Simulation summary

## tetragonal CaOsPtSi₂ (No. 119)
SevenNet-l3i5 (machine-learned potential) results
single-crystal elastic constant C44: 45.30 GPa
Poisson's ratio νH in the Hill approximation: 0.346
longitudinal wave velocity of the polycrystalline aggregate: 4.593 km/s
vt (polycrystal): 2.226 km/s
θD from elastic constants: 287.8 K

## rhombohedral RbAmO₂F₂ (No. 166), +2.25% biaxial strain in (112̄0), no Poisson relaxation
HSE06 hybrid DFT results
net magnetization: 0.7 μ_B/atom

## monoclinic SrHOI (No. 12)
r2SCAN meta-GGA results
ΔHf: -2.1 eV atom⁻¹

## monoclinic Ga₂IBr (No. 12), (001) plane strained biaxially by -2.4%
rev-vdW-DF2 results
volume per atom: 34 Å^3/atom

## tetragonal Ni₆CuAgGa₄ (No. 139), (100) plane strained biaxially by +3%
PET-MAD-S 1.6 (machine-learned potential) results
energy relative to the unstrained structure: 16.68 meV atom⁻¹
half-trace of the in-plane stress tensor (compression negative): 6.885 GPa

## In2SeS (Cm)
HSE06+D3 results
remark: doubtful: it relaxed to a cell whose proportions differ from the given one's by over 8%
bulk modulus B0: 22 GPa

## tetragonal W₂Ru (No. 139)
SCAN+rVV10 results
volume per atom: 15 Å^3/atom

## Rb3K2CuAsP (R-3m), R-3m order with 0% unlike pairs
PET-MAD-S 1.6 (machine-learned potential) results
ΔHf: -0.4 eV atom⁻¹

## orthorhombic La₂YMn₄Sn₄ (No. 71)
MS0 results
remark: not the ground state
net magnetization: 1.4 μ_B/atom

## tetragonal Co₃Ni (No. 139), at 2 gigapascals
r2SCAN meta-GGA results
volume per atom: 11 Å^3/atom

## rhombohedral CdHg₃S₄ (No. 160), -2.4% uniaxial deformation along [112̄0]
DFT (PBEsol) results
volume per atom: 25 Å^3/atom

## monoclinic PbHg₅Se₆ (No. 12)
BEEF-vdW results
volume per atom: 27 Å^3/atom

## monoclinic C₄H₄O₂ (No. 4)
rVV10 results
electron band mass: 1.85 m₀

## triclinic C₁₈H₁₂N₄ (No. 2), at 2 gigapascals
HSE06+D3 results
cell length a: 6.280 angstrom
b-axis lattice constant: 7.123 angstrom
c-axis length: 7.753 angstrom
D_calc: 1.462 g/cc
average distance from each atom to its closest neighbor: 1.138 angstrom
shortest H–neighbor distance in the first coordination shell: 1.079 angstrom
experimental value: C18H12N4 (P-1): a = 6.389, b = 7.608, c = 8.311 Å (single crystal, 295 K, single-crystal X-ray diffraction, on the paper's own axes)

## trigonal Nb₂Sn₂S₇Se (No. 156)
PBEsol+SOC results
average DOS within approximately ±0.4 eV of the Fermi level: 0.336 states/eV per atom

## tetragonal Ti₂MnIn (No. 123), at 8 gigapascals
DFT-LDA results
average DOS within approximately ±0.2 eV of the Fermi level: 0.427 states/eV per atom
avg. Fermi velocity vF: 2.606 10⁵ m/s